Computed values

formula, symmetry, system, measured, functional, calculated energy gap [eV]
Mg5Sc4, I4/mmm, "(101) surface, 8.4 Å film", -, DFT (r2SCAN), 0.00
MgZn3Te4, P3m1, "(11-20) surface, 10.8 Å film", "bulk MgZn3Te4 (alloy, F-43m): band gap = 2.4 eV (UV-vis-NIR transmittance)", hybrid DFT (HSE06), 2.86
Ge2Pd6Sb, P-62m, "(10-10) surface plane, 12.3 Å thick film", -, DFT (PBEsol), 0.00
Ag2AuPt, P-6m2, "(11-20) surface plane, 8.4 Å thick film", -, hybrid DFT (HSE06), 0.00
BaRh2Zn2, I4/mmm, "(100) surface, 4.5 Å film", -, hybrid DFT (HSE06), 0.00
Cl2HgO2Sn2, C2/m, -, -, hybrid DFT (HSE06), 2.81
CaNRhSi, P4/nmm, "(100) surface plane, 3.9 Å thick film", -, PBEsol+DMFT, 0.42
cobaltite (cobalt arsenide sulfide), -, "(010) surface plane, 11.0 Å thick film", "bulk CoAsS (cobaltite, Pca21): band gap = 0.6 eV (298 K)", hybrid DFT (HSE06), 1.01
AlF5V, Immm, "(001) surface plane, 11.3 Å thick film", -, DFT (PBEsol), 0.28
AlGa2InS6, C2/c, "(001) surface plane, 12.4 Å thick film", -, DFT (PBEsol), 1.51
Ag3RhZn4, P4/mmm, "(110) surface plane, 6.5 Å thick film", -, HISS, 0.00
YNiAl4Ge2, R-3m, "(11-20) surface, 6.1 Å film", -, hybrid DFT (HSE06), 0.00